Calculated properties

SevenNet-l3i5 (machine-learned potential) gives ordered ZnSn₀.₅Si₀.₅As₁.₅P₀.₅ (P1) a lowest zone-center optical phonon frequency (negative if imaginary) of 67.07 1/cm.
r²SCAN predicts that Sr₂Pd (I4/mcm) has a mass density of 4.635 g/cm3, a ⟨d_NN⟩ of 3.261 Å, a cell parameter a of 7.515 Å, a unit cell dimension c of 7.146 Å and an average nearest-neighbor distance at the 10-coordinate Pd site of 3.323 Å.
HSE06 predicts that YInI4 (C2/m) has a calculated E_g of 1.77 eV.
GGA-PBEsol predicts that LaAg₂SnGe (I4mm) has an elastic stiffness constant C33 of 130.8 GPa, an elastic stiffness constant C44 of 49.76 GPa, an orientationally averaged unscreened plasma frequency of 3.956 eV, an intraband plasma frequency ω_p (E ∥ ab) of 4.143 eV, an intraband plasma frequency ω_p (E ∥ c) of 3.552 eV and a mean ρ_0 × λ over crystal directions of 23.72 10⁻¹⁶ Ω m².
HISS gives InGaAsP (P-4m2) (-1.5% uniaxial strain along [001]) a lowest zone-center optical phonon frequency (negative if imaginary) of 58.84 1/cm.
mTASK predicts that Rb₂ThAu₂S₄ (C2/m) has a conduction-band effective mass of 0.64 m_e.
MGGAC gives AuIrSe₂ (R-3m) a direction-averaged hole mass m_h (harmonic mean) of 0.751 m_e.
r²SCAN gives 2H-Si₀.₅Ge₀.₅ (+3.6% shear strain between [11-20] and [0001]) an E_strain of 4.367 meV/atom and a tangential stress of 1.823 GPa.
GFN1-xTB (tight binding) predicts that ordered Ge₀.₁₂₅Si₀.₈₇₅ (Pmm2) (+1% uniaxial strain along [001]) has an average volume per atom of 22.4 Å3/atom.
SevenNet-0 (machine-learned potential) gives NbRu2Al (Fm-3m) (-0.8% uniaxial strain along [001]) (remark: without LO-TO splitting) an ω_max(Γ) of 264 1/cm.
HSE06 predicts that La2Rh (P-3m1) has a lowest zone-center optical phonon frequency (negative if imaginary) of 70.57 1/cm.
PET-OMat-S (machine-learned potential) predicts that Y6Pt3Al2Ga (C2) has an average volume per atom of 23.4 Å3/atom.
HISS predicts that MgRuAl (Pmmm) has a density of states within about 0.2 eV of the Fermi energy of 0.216 states/eV per atom, a spin polarization near E_F of 15.01 %, a G_VRH of 57.41 GPa, a Young's modulus E in the Hill approximation of 145.9 GPa, a largest on-site spin moment of 0.512 Bohr magnetons and a Poisson's ratio (Hill) of 0.271.
PET-OMat-S (machine-learned potential) predicts that NaLaGeO₄ (P4/nmm) has a lowest zone-center optical phonon frequency (negative if imaginary) of 62.35 1/cm.
r²SCAN gives ordered Mg₀.₅Cd₀.₅S₀.₅Se₀.₅ (Pmc2₁) a cell parameter a of 4.200 Å, a b lattice parameter of 7.227 Å, a unit cell dimension c of 6.776 Å, a mass density of 4.001 g/cm3 and a ⟨d_NN⟩ of 2.505 Å.
GGA-PBEsol predicts that BeCN2 (I-4m2) (+2% uniaxial strain along [001]) has an average volume per atom of 9.5 Å3/atom.
HISS+SOC gives LiMgSc₂Pt₂ (P-1) a calculated E_g of 0.00 eV.
HSE06+D3 predicts that Li₂HfCl₆ (R-3) (-3% uniaxial strain along [11-20], other dimensions held) has a lowest zone-center optical phonon frequency (negative if imaginary) of 88.47 1/cm.
HSE12 gives Sc₂TiO₅ (Cmc2₁) a calculated minimum direct energy gap of 5.531 eV.
GGA-PBEsol gives ordered In₀.₂₅Ga₀.₅Al₀.₂₅P (P-42m) (+1% biaxial strain in the (001) plane) an average volume per atom of 21.6 Å3/atom.
BEEF-vdW predicts that FrBe2BO3F2 (R32) (+2% biaxial strain in the (0001) plane, other dimensions held) has an E_strain of 7.247 meV/atom and a mean in-plane stress (negative in compression) of 4.111 GPa.
vdW-DF3-opt1 gives Ta2Cu (Fmmm) a lowest zone-center optical phonon frequency (negative if imaginary) of 86.41 1/cm.
MACE-MPA-0 (machine-learned potential) predicts that Sr2HfSnO6 (C2/m) has an average volume per atom of 13.8 Å3/atom.
r²SCAN gives Cs2LiInCl6 (P-3m1) (+1.5% uniaxial strain along [1-100]) (remark: without LO-TO splitting) an ω_max(Γ) of 342 1/cm. Experiment gives unstrained Cs2LiInCl6 (R-3m) a highest zone-centre phonon of 321 cm⁻¹ (powder, Raman).
HSE06 gives Sc₃CoAl₃Ge₂ (P-62m) an incompressibility of 110 GPa.
HSE06 gives ordered NbMoS₀.₅Se₃.₅ (P3m1) a density of states within about 0.4 eV of the Fermi energy of 0.319 states/eV per atom.
r²SCAN predicts that FeGeO₃ (Pmma) has a density of states within about 0.2 eV of the Fermi energy of 0.094 states/eV per atom, a spin polarization near E_F of -85.70 % and a largest on-site spin moment of 3.537 Bohr magnetons.
MACE-MPA-0+D3(BJ) (machine-learned potential) gives cubic antiperovskite Sr₃SnO (+1.6% uniaxial strain along [001], other dimensions held) a lowest zone-center optical phonon frequency (negative if imaginary) of 77.02 1/cm.
PET-OMAD-S (machine-learned potential) predicts that TiIrPdCu (F-43m) has a formation enthalpy of -0.48 eV/atom.
GGA-PBEsol predicts that CaTe (P63/mmc) (+1.5% uniaxial strain along [1-100], other dimensions held) has an E_strain of 1.350 meV/atom and a uniaxial stress σ (positive in tension) of 0.962 GPa.
GGA-PBEsol predicts that Sr2BN2I (R-3m) has an average volume per atom of 22.7 Å3/atom. In the lab, Sr2BN2I (P21/m) shows a volume of 23.97 Å³/atom (diffraction).
GGA-PBEsol predicts that HfTiMnNi (P4mm) has a lowest zone-center optical phonon frequency (negative if imaginary) of 111.3 1/cm.